Simulation summary

We ran DFT-PBE on AlInN<sub>4</sub>ScY [Cm] and found that its cell volume per atom is 15 Å³ per atom. We ran MACE-MPA-0 (machine-learned potential) on SrZnOS [Cmcm] and found that its cell volume per atom is 18 Å³ per atom. We ran MACE-MPA-0 (machine-learned potential) on HfO<sub>6</sub>Sr<sub>2</sub>Ti [I4/m] and found that its cell volume per atom is 13 Å³ per atom. When Co<sub>2</sub>FeSi [Fm-3m] is calculated with DFT-PBEsol, the cell volume per atom is 11 Å³ per atom. When Ga<sub>4</sub>InSb<sub>5</sub> [R3m] is calculated with DFT-PBEsol, the cell volume per atom is 30 Å³ per atom. When N<sub>2</sub>TaV [P321] is calculated with PET-OMAD-S (machine-learned potential), the cell volume per atom is 10 Å³ per atom. We ran PET-OMat-S (machine-learned potential) on NiPdSi<sub>2</sub> [Pmn2<sub>1</sub>] and found that its cell volume per atom is 14 Å³ per atom. When SSeSn [C2/m] is calculated with PET-OMat-S+D3(BJ) (machine-learned potential), the cell volume per atom is 24 Å³ per atom. We ran DFT (r2SCAN) on GeSi<sub>2</sub>Sn [P3m1] and found that its cell volume per atom is 24 Å³ per atom. When galena (PbS) [Fm-3m] is calculated with WC, the cell volume per atom is 26 Å³ per atom. In experiments on PbS (Fm-3m), the volume is 26.06 Å³/atom (250 K, diffraction). When CaF<sub>12</sub>Mg<sub>7</sub>O<sub>2</sub> [Pm] is calculated with DFT-PBEsol, the cell volume per atom is 11 Å³ per atom. We ran DFT (r2SCAN) on CoIr<sub>3</sub>Sb<sub>4</sub>Ti<sub>4</sub> [P-43m] and found that its cell volume per atom is 19 Å³ per atom. When hexagonal GST-124 is calculated with DFT-PBE, the cell volume per atom is 30 Å³ per atom. When CaWO4 [I41/a] is calculated with DFT-PBE, the cell volume per atom is 13 Å³ per atom. Experiment gives it a volume of 13.03 Å³/atom (diffraction). We ran PET-MAD-S 1.6 (machine-learned potential) on Pb6S5Te [P2/m] and found that its cell volume per atom is 28 Å³ per atom. We ran PET-OMat-S (machine-learned potential) on Al<sub>3</sub>AsNP [P3m1] and found that its cell volume per atom is 18 Å³ per atom. We ran DFT (LDA) on tetragonal tin(II) oxide and found that its cell volume per atom is 17 Å³ per atom. Measurements on it find a volume of 17.46 Å³/atom (diffraction). We ran PET-MAD-S 1.6+D3(BJ) (machine-learned potential) on wurtzite cadmium(II) selenide [P6<sub>3</sub>mc] and found that its cell volume per atom is 28 Å³ per atom. Measurements on it find a volume of 28.05 Å³/atom (diffraction). We ran PET-OMat-S (machine-learned potential) on NiRuSi<sub>4</sub> [P4/mmm] and found that its cell volume per atom is 14 Å³ per atom. We ran PET-OMat-S+D3(BJ) (machine-learned potential) on skippenite (Bi<sub>2</sub>Se<sub>2</sub>Te) [R-3m] and found that its cell volume per atom is 30 Å³ per atom. Measurements on Bi2Se2Te (R-3m) find a volume of 29.43 Å³/atom (diffraction). We ran MACE-MPA-0 (machine-learned potential) on Al<sub>2</sub>BiNi<sub>12</sub>Sb [Fmm2] and found that its cell volume per atom is 12 Å³ per atom. We ran rev-vdW-DF2 on Ge2SeTe [P21/m] and found that its cell volume per atom is 26 Å³ per atom. When Ag<sub>5</sub>Br<sub>2</sub>Cl<sub>3</sub> [Immm] is calculated with PET-OMAD-S (machine-learned potential), the cell volume per atom is 21 Å³ per atom. When Si<sub>2</sub>Sn [P3m1] is calculated with DFT-PBE, the cell volume per atom is 25 Å³ per atom. We ran PET-OMat-S+D3(BJ) (machine-learned potential) on lithium indium ditelluride [P3m1] and found that its cell volume per atom is 32 Å³ per atom. We ran WC on Ca<sub>4</sub>Cl<sub>5</sub>F<sub>3</sub> [P-43m] and found that its cell volume per atom is 21 Å³ per atom. When trigonal Te [P3121] is calculated with DFT (r2SCAN), the cell volume per atom is 36 Å³ per atom. In experiments on it, the volume is 33.99 Å³/atom (diffraction). When CrN<sub>3</sub>TiZr [Imm2] is calculated with DFT-PBE, the cell volume per atom is 10 Å³ per atom. We ran DFT (LDA) on diantimony trisulfide [Pnma] and found that its cell volume per atom is 23 Å³ per atom. Experiment gives it a volume of 24.16 Å³/atom (diffraction). We ran DFT-PBEsol on Al<sub>4</sub>AsGaP<sub>4</sub> [R3m] and found that its cell volume per atom is 21 Å³ per atom. When PtSe<sub>6</sub>Sn<sub>2</sub> [R-3] is calculated with PBE+D3(BJ), the cell volume per atom is 24 Å³ per atom. We ran MACE-MPA-0 (machine-learned potential) on AlIn<sub>2</sub>Sb<sub>3</sub> [Pm] and found that its cell volume per atom is 34 Å³ per atom.